{"compound": "Ag₅Cu", "space_group": "No. 8", "method": "PET-MAD-S 1.6 (machine-learned potential)", "bulk modulus [GPa]": 90}
{"compound": "MgAg₂TiS₄", "space_group": "No. 82", "system": "P_{S} center, 1 in 16", "method": "DFT (PBEsol)", "substitution energy [eV]": 2.31}
{"compound": "InRhO₃ perovskite", "system": "(0 0 1) facet, 7.9 Å film", "method": "HSE03", "calculated band gap [eV]": 1.68}
{"compound": "Sc₇AlN₈", "space_group": "No. 10", "system": "V_{N}⁰ center (site 1 of 4), 32-atom cell, from the pure elements", "method": "PET-OMat-S (machine-learned potential)", "defect formation energy [eV]": 3.73}
{"compound": "Sc₅Al₃", "space_group": "No. 139", "method": "DFT (PBEsol)", "volume [Å³ per atom]": 20.0}
{"compound": "Sb₂STe₂", "space_group": "No. 10", "method": "r2SCAN+D3(BJ)", "energy of formation [eV per atom]": -0.16}
{"compound": "Pd₅SnSe₂", "system": "Se_{Sn}⁰ center in a sheet, 32-atom cell, from the pure elements", "method": "rev-vdW-DF2", "remark": "doubtful: it includes the strain energy of another functional's geometry", "defect formation energy [eV]": 2.08}
{"compound": "InAl₂NP₂", "space_group": "No. 119", "system": "(1 0 0) facet, 5.6 Å film", "method": "HISS", "electron affinity [eV]": 4.27}
{"compound": "ZrNbTi₆Si₈", "space_group": "No. 10", "system": "V_{Si}⁰ center (next to 1 Nb, 4 Si, 5 Ti and 2 Zr), 32-atom cell", "method": "DFT (r2SCAN)", "density of states within about 0.4 eV of the Fermi level [states/eV per atom]": 0.607}
{"compound": "Ba₃Sr₂Nb₄O₁₅", "space_group": "No. 156", "method": "DFT (PBEsol)", "volume [Å³ per atom]": 13.7}
{"compound": "InMnF3", "space_group": "Ama2", "system": "(100) surface, 8.1 Å film", "method": "HSEsol", "remark": "not the ground state; doubtful: it includes the strain energy of another functional's geometry", "surface energy [J/m²]": 0.21}
{"compound": "keithconnite (Pd₂₀Te₇)", "system": "Br_{Te} center (12-fold site), 1 in 14", "method": "DFT (PBEsol)", "lattice constant a [Å]": 11.84, "lattice constant c [Å]": 11.07, "mean distance from the doped site to its 12 nearest neighbours [Å]": 2.924, "change in volume per atom [%]": -0.320}
{"compound": "LaAg₂Si₂", "space_group": "No. 139", "system": "(1 0 0) facet, 8.5 Å film", "method": "DFT (LDA)", "surface energy [J/m²]": 1.57}
{"compound": "Nb₂W₂S₇Te", "space_group": "No. 1", "system": "V_{S}⁰ center (site 1 of 7), 24-atom cell, from the pure elements", "method": "rVV10", "defect formation energy [eV]": 2.85}
{"compound": "HfZr4TiN6", "space_group": "Pm", "system": "C substituting for N (next to 2 Ti and 4 Zr), 1 in 12", "method": "r2SCAN+D3(BJ)", "substitution energy [eV]": 1.53}
{"compound": "CuAu₃Li₁₆", "space_group": "No. 87", "method": "DFT (r2SCAN)", "energy of formation [eV per atom]": -0.23}
{"compound": "Ba₂AuN₂", "space_group": "No. 15", "system": "(0 1 0) facet, 4.3 Å film", "method": "r2SCAN+D4", "electron affinity [eV]": 1.60}
{"compound": "HfTiAg2", "space_group": "P4mm", "method": "DFT (r2SCAN)", "energy of formation [eV per atom]": -0.07}
{"compound": "HfSn₃Se₈", "space_group": "No. 2", "system": "Sb_{Se} center (site 1 of 4), 1 in 16", "method": "DFT (LDA)", "remark": "doubtful: it includes the strain energy of another functional's geometry", "substitution energy [eV]": 1.45}
{"compound": "Zr₃Nb₄N₇", "space_group": "No. 8", "method": "r2SCAN+SOC", "density of states within about 0.4 eV of the Fermi level [states/eV per atom]": 0.281}
{"compound": "HfPd2Te6", "space_group": "P-3m1", "system": "Mo substituting for Pd, 1 in 8", "method": "TM", "remark": "doubtful: it includes the strain energy of another functional's geometry", "substitution energy [eV]": 1.03}
{"compound": "SrCuMnSe3", "space_group": "Cmcm", "system": "neutral Se vacancy (3-fold site), 36-atom cell", "method": "hybrid DFT (HSE06)", "net spin moment of the cell [μB]": 26.02, "largest spin moment on one atom [μB]": 4.509}
{"compound": "Zr₃TiSeTe₇", "space_group": "No. 156", "system": "I_{Te} center (site 6 of 7), 1 in 21", "method": "HSE06+D3(BJ)", "substitution energy [eV]": -0.41}
{"compound": "Pt₇AlGe₂", "space_group": "No. 139", "system": "(1 0 0) facet, 6.0 Å film", "method": "MACE-MPA-0 (machine-learned potential)", "surface energy [J/m²]": 1.63}
{"compound": "IrPd₇", "space_group": "No. 225", "system": "Li_{Ir} center, 1 in 4", "method": "DFT (r2SCAN)", "density of states within about 0.4 eV of the Fermi level [states/eV per atom]": 1.569}
{"compound": "SrPb₂I₂Br₄", "space_group": "No. 6", "method": "r2SCAN+rVV10", "energy of formation [eV per atom]": -1.57}
{"compound": "WMoS₂Se₂", "space_group": "No. 25", "system": "V_{S}⁰ center (next to 1 Mo and 2 W), 24-atom cell", "method": "GFN1-xTB (tight binding)", "remark": "doubtful: it relaxed to a cell whose proportions differ from the given one's by over 8%", "calculated widest gap near the Fermi level [eV]": 0.266, "calculated gap between filled and empty levels [eV]": 0.266, "experiment": "WMoS2Se2 (alloy, P63/mmc): optical gap 1.74 eV (nanostructure, UV-Vis absorbance)"}
{"compound": "SbSe2", "space_group": "C2/m", "system": "sheet, 1 layer", "method": "LDA+SOC", "calculated band gap [eV]": 0.93}
{"compound": "BaCuGe₃", "space_group": "No. 107", "system": "(1 0 0) facet, 9.0 Å film", "method": "DFT (PBEsol)", "calculated band gap [eV]": 0.00}
{"compound": "La4GeSb", "system": "(001) film, about 9 Å thick (on the ordered crystal's own axes), with As for the outermost Sb", "method": "DFT (LDA)", "work function [eV]": 3.48}
{"compound": "Rh₂Zn₄GeSi", "space_group": "No. 187", "system": "(11-20) facet, 4.1 Å film", "method": "DFT (r2SCAN)", "mean distance to the nearest neighbour [Å]": 2.400, "distance between the film's outermost nuclei [Å]": 2.659, "shortest distance between two atoms [Å]": 2.259}
{"compound": "V₅Pd₇", "space_group": "No. 12", "system": "Pd_{V}⁰ center (next to 8 Pd and 4 V), 36-atom cell, V-rich", "method": "PET-OMat-S (machine-learned potential)", "defect formation energy [eV]": 0.23}